DFT results

Crystal & Space group & System & experiment & Method & Result \\
\hline
AgInTe2 & I-42d & - & smallest direct gap 1.12 eV (300 K, absorption), band gap 1.04 eV, density 6.12 g/cm³ (chalcopyrite, X-ray) & HSEsol & calculated Eg (direct) 0.96 eV; calculated band gap with SOC 0.72 eV; density 6.04 g/cc; energy relative to competing phases -52 meV/atom \\
GaAsO3 & R-3 & - & - & HSE06 & calculated Eg (direct) 5.16 eV \\
hexagonal antiperovskite Ba₃SbN & - & - & - & HSE06 & calculated Eg (direct) 1.50 eV; density 5.46 g/cc; energy relative to competing phases -121 meV/atom \\
NaGe₂VO₆ & C2/c & - & - & r²SCAN+U & calculated Eg (direct) 1.75 eV \\
BaFeI4 & P21/m & - & - & r²SCAN & calculated Eg (direct) 0.85 eV \\
CsNiCl3 & Pm-3m & - & CsNiCl3 (P63/mmc): optical gap 3.51 eV (powder, diffuse reflectance) & r²SCAN+U+rVV10 & calculated Eg (direct) 2.46 eV \\
Ba₂GeSe₄ & P2₁/m & - & - & PBE & calculated Eg (direct) 1.39 eV \\
4H-barium manganese trioxide & P6₃/mmc & - & - & r²SCAN+U & calculated Eg (direct) 2.22 eV \\
Au₂TlRbS₄ & P4/mnc & - & - & HSE06 & calculated Eg (direct) 2.17 eV; density 6.35 g/cc; energy relative to competing phases 49 meV/atom \\
Al₂MgSe₄ & P3m1 & - & - & HSE06 & calculated Eg (direct) 0.94 eV; density 3.92 g/cc \\
Tl2PtCl6 & Fm-3m & - & - & PBE & calculated Eg (direct) 1.75 eV \\
TaThN₃ & Pm3̄m & - & - & r²SCAN & calculated Eg (direct) 0.40 eV \\
HfRaF₆ & P3m1 & - & - & PBE0 & calculated Eg (direct) 9.91 eV; density 5.69 g/cc; energy relative to competing phases 30 meV/atom \\
Ba3SrTa2O9 & P321 & - & - & r²SCAN & calculated Eg (direct) 4.22 eV \\
orthorhombic CaVO3 & Pnma & - & - & r²SCAN+U & calculated Eg (direct) 0.49 eV \\
double perovskite Ba2YBiO6 & Fm-3m & - & - & HSE06 & calculated Eg (direct) 3.94 eV \\
vanadium(II) sulfide (VS) & P6₃/mmc & - & - & r²SCAN+rVV10 & calculated Eg (direct) 1.22 eV \\
PbFCl-type barium hydride chloride & - & - & - & HSE06 & calculated Eg (direct) 4.52 eV \\
NaPt2Se3 & R-3m & - & - & HSE06 & calculated Eg (direct) 1.25 eV \\
PtNaCsSb₂ & Cmcm & - & - & HSE06 & calculated Eg (direct) 1.16 eV \\
ScZnYO₄ & R3m & - & - & HSE06 & calculated Eg (direct) 4.59 eV; density 4.75 g/cc \\
PbSe₂O₆ & P3̄ & - & - & HSE06 & calculated Eg (direct) 2.48 eV \\
CuCoTe₂O₆ & P2₁/c & - & - & HSE06 & calculated Eg (direct) 2.98 eV \\
rhombohedral RbGeI3 & R3m & - & - & HSE06 & calculated Eg (direct) 1.00 eV \\
Ba3Hf2GeO9 & P63/mmc & - & - & r²SCANh & calculated Eg (direct) 5.13 eV; calculated band gap with SOC 5.05 eV; density 7.86 g/cc; energy relative to competing phases 14 meV/atom \\
KInSe2 & R-3m & no spin & KInSe2 (C2/c): band gap 2.71 eV (film, UV/visible spectroscopy) & r²SCAN+rVV10 & calculated Eg (direct) 1.89 eV \\
CrNaH₄ & P2₁ & - & - & HSE06 & calculated Eg (direct) 4.15 eV; density 2.19 g/cc \\
Pt₃Rb₂S₄ & Fddd & - & - & HSE06 & calculated Eg (direct) 2.71 eV \\
BP₃N₆ & P2₁ & - & - & HSE06 & calculated Eg (direct) 4.48 eV \\
Hf₂LuRbO₆ & Pmc2₁ & - & - & HSE06 & calculated Eg (direct) 6.01 eV \\
HgPbF₄ & I4₁/amd & - & - & HSE06 & calculated Eg (direct) 4.06 eV \\
rubidium iron tetrafluoride (RbFeF₄) & P6̄2m & - & - & r²SCAN+U & calculated Eg (direct) 3.41 eV \\